r²SCAN gives V3Cr3W2 (C2) an atomic volume of 13 A^3/atom.
GW (G0W0 from r2SCAN) gives the (11-20) surface of KBiSe2 (R3m) (6.3 Å film) a computed band gap of 2.8 eV. In the lab, bulk KBiSe2 (R-3m) shows a band gap of 1.09 eV (powder, diffuse reflectance).
HSE06 gives Mg2GaPN4 (Pmn21) a computed maximum bandgap in the neighbourhood of the Fermi energy of 4.058 eV and a computed ε(lowest unoccupied) − ε(highest occupied) of 4.058 eV.
HSE06 predicts that the neutral point defect V_Te (site 4 of 8) in ordered Cd0.125Zn0.875Te (P3m1) (48-atom cell) has a mean outward displacement of first-shell atoms from the defect site of -0.383 angstrom and a largest displacement magnitude among host-lattice atoms of 0.684 angstrom.